Computed values

Task: estimate the PBEsol result for InGaS3 (P61, no. 169) (pressurized to 3 GPa).
Answer: calculated Eg^dir 2.141 eV
In experiments on InGaS3 (P61) at ambient pressure, the band gap is 2.73 eV (imaging spectroscopic ellipsometry).

Task: estimate the TASK result for silver aluminium selenide (AgAlSe2) (P-4m2, no. 115) (+3% biaxial strain parallel to (001)).
Answer: calculated Eg^dir 2.171 eV
As measured, unstrained AgAlSe2 (I-42d) has a band gap of 2.7 eV (powder, diffuse reflectance).

Q: What does DD-PBE0 give for C10H4F2O2S (Pnma, no. 62) (pressurized to 6 GPa)?
A: The calculated Eg^dir is 5.463 eV.

Q: What does HSE06 give for Li2CdSiS2Te2 (C2) (on the lattice of Li2ZnSiS2Te2)?
A: The calculated Eg^dir is 2.999 eV.